DFT results

Crystal & Symmetry & System & Functional & Remark & Enthalpy of formation [eV/atom] & measured \\
\hline
21R-silicon carbide & - & - & LDA & - & -0.28 & SiC (F-43m): formation enthalpy -73.1 kJ/mol (give or take 0.033, at 298 K) \\
Cu2InO4Y & No. 164 & - & MACE-MPA-0 (machine-learned potential) & - & -1.88 & - \\
PdPtSi2 & No. 26 & - & PBE & - & -0.60 & - \\
Hg2ZnTe3 & C2 & - & LDA & doubtful: it includes the strain energy of another functional's geometry & -0.12 & - \\
CaMgO4 & No. 14 & - & PBEsol+D3 & doubtful: it includes the strain energy of another functional's geometry & -2.01 & - \\
Fe2NiPt & No. 65 & - & PBEsol & - & -0.11 & - \\
AlIn3O6 & R3 & - & SevenNet-0+D3(BJ) (machine-learned potential) & - & -1.99 & - \\
HfS8W3 & No. 187 & - & PET-OMat-S (machine-learned potential) & doubtful: it includes the strain energy of another functional's geometry & -0.88 & - \\
BiGa2InO6 & No. 148 & ordered R-3 structure with 0% unlike-atom pairs & LDA & doubtful: it includes the strain energy of another functional's geometry & -1.84 & - \\
BaZnC2O6 & R-3m & - & MACE-MPA-0 (machine-learned potential) & - & -1.98 & - \\
AlC3Ti2W2 & No. 156 & - & PW91 & doubtful: it includes the strain energy of another functional's geometry & -0.47 & - \\
N8Si3Zr3 & No. 146 & - & PBEsol & doubtful: it includes the strain energy of another functional's geometry & -1.42 & - \\